Calculated properties

| Crystal | Space group | Case | Method | Remark | Result | measured |
|---|---|---|---|---|---|---|
| fluorite CeO₂ | - | +2% uniaxial strain along [110] | r2SCAN | without LO-TO splitting | top zone-centre optical mode 439 cm-1 | unstrained CeO2 (cubic fluorite, Fm-3m): highest zone-centre phonon = 464 cm⁻¹ (ceramic, 300 K, Raman scattering) |
| GeSi₉ | Cm | at 3 GPa | r2SCAN | doubtful | average electron effective mass 0.27 m_e | - |
| Mo₂W₂Nb | Fmm2 | +1.5% biaxial strain in the (001) plane | MACE-MPA-0 (machine-learned potential) | - | mean atomic volume 16.6 Å^3/atom | - |
| Li2PbNSb | P4/mmm | - | RPBE | without LO-TO splitting | top zone-centre optical mode 370 cm-1 | - |